How well do first-principles methods describe Li2ZnCl4 (Pnma)?

Volume. Calculations give 19.85 Å³/atom with r²SCAN+rVV10 and 20.4 Å³/atom with DFT-r2SCAN. Experiment gives 20.68 Å³/atom (diffraction).